First-principles data

- tetragonal ordered Ta0.5Nb0.5Co2Al3 (I4/mmm, no. 139), +0.5% biaxial strain in the (100) plane: PET-OMAD-S (machine-learned potential) average volume per atom 13.0 Å³/atom
- monoclinic ordered In0.75Ga0.25As0.75Sb0.25 (Pm, no. 6), +1.5% uniaxial strain along [001]: PET-OMat-S (machine-learned potential) average volume per atom 30.0 Å³/atom
- CSi2 (I41/amd): SOGGA11 average volume per atom 12.9 Å³/atom
- tetragonal ordered Mg0.5Cd0.25Zn0.25Te (P-4m2, no. 115): PBEsol average volume per atom 32.2 Å³/atom
- tetragonal WAl3 (P4/mmm, no. 123): AM05 average volume per atom 15.4 Å³/atom
- tetragonal Al4NP2Sb (P-4m2, no. 115): SOGGA average volume per atom 18.8 Å³/atom
- trigonal Hg6SSe4Te (P3m1, no. 156): Stillinger-Weber (force field) average volume per atom 28.4 Å³/atom
- Mn2FeIn (P4/mmm): BEEF-vdW (remark: doubtful: it relaxed to a cell whose proportions differ from the given one's by over 8%) average volume per atom 15.3 Å³/atom
- hexagonal ordered SrAgP0.5As0.5 (P-6m2, no. 187): r2SCAN average volume per atom 24.1 Å³/atom
- triclinic Sr4Au4InAg3 (P1, no. 1): PBEsol average volume per atom 24.5 Å³/atom
- tetragonal Sr2NiO2F2 (I4/mmm, no. 139): MACE-MPA-0 (machine-learned potential) average volume per atom 15.2 Å³/atom
- monoclinic CuSi2P3 (Cm, no. 8): r2SCANh average volume per atom 17.8 Å³/atom
- trigonal InGa5Sb6 (P3m1, no. 156): r2SCAN+D3(BJ)+SOC average volume per atom 29.4 Å³/atom
- NaBeAs (P63/mmc): PBEsol+D3(BJ) average volume per atom 17.5 Å³/atom; vs observed: volume 18.85 Å³/atom (diffraction)
- cubic MgIn5O8 (F-43m, no. 216): HSE06 average volume per atom 13.5 Å³/atom
- hexagonal Ti4In3 (P6/mmm, no. 191): rMS-RPBEl average volume per atom 19.2 Å³/atom
- rhombohedral CsNaLiLaI6 (R3, no. 146): PET-OMAD-S (machine-learned potential) average volume per atom 40.8 Å³/atom
- MgCd3SeTe3 (R3m): PBEsol average volume per atom 32.2 Å³/atom
- InGeBiS (P3m1): LDA average volume per atom 27.1 Å³/atom
- cubic LiVCoAl (F-43m, no. 216): PBEsol average volume per atom 11.6 Å³/atom
- Sc2BN3 (C2/m): PBEsol average volume per atom 10.4 Å³/atom
- CuNO3 (R-3c): SevenNet-l3i5 (machine-learned potential) average volume per atom 10.5 Å³/atom
- ZrTiCo2Si2 (Imma): LDA average volume per atom 13.6 Å³/atom
- tetragonal GeS2 (I-42d, no. 122), +2.4% uniaxial strain along [110]: r2SCAN average volume per atom 24.4 Å³/atom; vs observed: unstrained GeS2 (I-42d): volume 22.88 Å³/atom (diffraction)